When UO2Cl2 in I4_122 is calculated with r2SCAN+U, the formation energy per atom is -2.46 eV/atom. When UO2Cl2 (Pnma) is measured, the formation enthalpy is -1243.9 kJ/mol (298.15 K). We ran r2SCAN+rVV10 on AlHoS3 in R32 (remark: 4f moments left out) and found that its net magnetization is 0.00 μB per atom. When RbSnICl2 in Pnma is calculated with r2SCAN+rVV10, the calculated electronic band gap is 1.15 eV. We ran PBEsol on EuSbO4 in P2/c and found that its f → unoccupied band transition energy within Hubbard-I is 7.8 eV. We ran r2SCAN on RuLiO3 in R32 and found that its density ρ is 5.06 g/cm3 and its cohesive energy of the solid is 4.72 eV/atom. We ran r2SCAN on LaInSb2 in P4/nmm and found that its net magnetization is 0.00 μB per atom. When Re5FeB2 in Amm2 is calculated with r2SCAN, the net magnetization is 0.00 μB per atom. We ran r2SCAN+U on FeBa2TlO5 in P4/mmm and found that its calculated electronic band gap is 0.60 eV. When AlScLa2O6 in Fm-3m is calculated with PBE, the net magnetization is 0.00 μB per atom. When NaN2H5 in Cm is calculated with r2SCAN, the volume per atom is 9.3 Å³ per atom. We ran HSE06 on ZnBr2 in R-3m and found that its calculated min. direct gap is 4.62 eV. When Fe3Sb2O10 in C2 is calculated with r2SCAN+U, the formation energy per atom is -1.53 eV/atom. When Be5Cu4Mg3 in P1 is calculated with r2SCAN, the formation energy per atom is -0.07 eV/atom. We ran LDA on Hf5Si3 in P6_3/mcm (compare: mixture) and found that its volume in the local-density approximation is 17.56 Å³ per atom and its LDA formation energy is -0.804 eV/atom. In the lab, it shows a formation enthalpy of -133.5 kcal/mol (298 K). When CrN in P63/mmc is calculated with r2SCAN, the volume per atom is 8.8 Å³ per atom. Experiment gives CrN (Fm-3m) a volume of 8.92 Å³/atom (diffraction). When MnCrLiGe in F-43m is calculated with r2SCAN, the volume per atom is 14.0 Å³ per atom. We ran r2SCAN on RhNiCr in P2/m and found that its volume per atom is 12.6 Å³ per atom. We ran r2SCAN on NiScAs in P6_3mc (treated as non-magnetic) and found that its volume per atom is 15.4 Å³ per atom. We ran HSEsol on Pb2RbBr5 in I4/mcm and found that its formation energy per atom is -1.24 eV/atom. When VZrAs in Pnma is calculated with PBE, the net magnetization is 0.00 μB per atom. When Pb2CdF6 in P-3m1 is calculated with r2SCAN, the net magnetization is 0.00 μB per atom. When La3SnN in Pm-3m is calculated with PBE, the density ρ is 6.82 g/cm3, the cohesive energy of the solid is 5.22 eV/atom and the total DOS at the Fermi energy is 0.67 per eV per atom. When CsLaRhH5 in P4/nmm is calculated with r2SCAN, the formation energy per atom is -0.51 eV/atom. When Ce2La2O7 in Fd-3m is calculated with r2SCAN, the volume per atom is 15.9 Å³ per atom. When Li2NaBN2 in P4_2/mnm is calculated with PBE, the net magnetization is 0.00 μB per atom. When Ba3Fe4WO12 in P312 is calculated with r2SCAN+U, the net magnetization is 0.00 μB per atom. We ran r2SCAN on La3FeSb6 in C2 and found that its density ρ is 6.76 g/cm3, its cohesive energy of the solid is 4.06 eV/atom and its total DOS at the Fermi energy is 0.337 per eV per atom. We ran PBE on Mn6ZnGaC2 in Fm-3m and found that its volume per atom is 11.3 Å³ per atom. When Ni5Co4H in I4/mmm is calculated with r2SCAN, the formation energy per atom is 0.01 eV/atom. When Mn2BeB2 in P4/mbm is calculated with r2SCAN, the density ρ is 6.10 g/cm3, the cohesive energy of the solid is 4.93 eV/atom and the total DOS at the Fermi energy is 0.042 per eV per atom. When B2C3N2 in P-6 is calculated with PBE, the net magnetization is 0.00 μB per atom. We ran PBE on TaSe2 in P63/mmc and found that its density ρ is 7.53 g/cm3, its formation energy with respect to competing phases is -69 meV per atom, its cohesive energy of the solid is 5.28 eV/atom and its total DOS at the Fermi energy is 0.90 per eV per atom. Measurements on it find a density of 8.66 g/cm³ (2H).